Cu (Fm-3m) / r²SCAN / volume per atom: 11.6 A^3/atom [lab value: volume = 11.60 Å³/atom (diffraction)]